Simulation summary

- ScTiCo4 (space group F-43m, No. 216): SevenNet-0 (machine-learned potential) lowest optical phonon at the zone centre (negative if imaginary) 106.1 cm⁻¹
- Sr4FeMoO8 (space group Cmmm, No. 65): PBE+U largest spin moment on one atom 4.280 μB
- AgSbHf2O6 (space group R3), on the lattice of AgSbTi2O6: GGA-PBE mean distance to the nearest neighbour 2.034 Å
- Pb6S3Se2Te (space group P4/mmm, No. 123): PET-MAD-S 1.6 (machine-learned potential) formation energy -0.63 eV per atom
- SiGe (space group R3m), on the lattice of SiSn: GGA-PBE (remark: doubtful) density of states within about 0.2 eV of the Fermi level 0.049 states/eV per atom
- cubic perovskite RbZnF3 (space group Pm-3m), +2% biaxial strain in the (110) plane, other dimensions held: GGA-PBEsol mean electron effective mass 0.42 electron masses
- Ba3Zr2S7 (space group I4/mmm, No. 139), biaxially strained by -2.4% in the (001) plane, cell otherwise fixed: HSEsol calculated smallest direct gap 1.405 eV [lab value: unstrained Ba3Zr2S7 (P42/mnm): band gap 1.28 eV (single crystal, 295 K, photoluminescence peak)]
- CrF2 (space group P42/mnm, No. 136): GGA-PBE (remark: not the ground state) volume 12.9 Å³ per atom [lab value: CrF2 (P21/c): volume 12.96 Å³/atom (diffraction)]
- In6Se7 (space group P21/m, No. 11), -1.6% axial strain in the [010] direction: GGA-PBEsol calculated band gap 0.00 eV [lab value: unstrained In6Se7 (P21/m): band gap 0.52 eV (thermal activation of intrinsic conductivity)]
- Nb2ZrTi2N5 (space group Cm): PET-OMat-S (machine-learned potential) volume 10.7 Å³ per atom
- Sr2HfZrO6 (space group P4mm, No. 99): SevenNet-0 (machine-learned potential) lowest optical phonon at the zone centre (negative if imaginary) -117.3 cm⁻¹
- Cu2In2S3Se (space group C2, No. 5), -1.5% (001) biaxial strain: PBE+D3 volume 21.7 Å³ per atom